formula  symmetry  case  measured  method  V/N [Å^3/atom]
Nb2CoMo6  C2/m  -  -  SevenNet-l3i5 (machine-learned potential)  15.7
monoclinic NbHfS4  No. 10  -  -  rVV10  21.1
Hf2GeSi2  P4/mbm  -  -  DFT-PBEsol  16.9
monoclinic NbMnS4  No. 10  -  -  rev-vdW-DF2  18.5
RbZnAs  P63/mmc  -  -  SevenNet-l3i5 (machine-learned potential)  29.7
rhombohedral MnB2GeO6  No. 148  ferromagnetic  -  r2SCAN+rVV10  9.1
Rb2KCrI6  P-3m1  -  -  DFT-PBEsol  46.3
C15 Ni2La  -  -  volume 15.86 Å³/atom (diffraction)  DFT-r2SCAN  16.3
orthorhombic Al2Fe3Mn  No. 65  P = 8 GPa  -  PET-OMat-S (machine-learned potential)  11.0
1T-HfS2  No. 164  uniaxial strain ε = +1% along [0001]  -  vdW-DF-C09  21.6
Hf2PdC  Cmcm  -  -  SevenNet-l3i5 (machine-learned potential)  15.6
hexagonal BiHf  No. 194  -  -  PET-OMAD-S (machine-learned potential)  25.7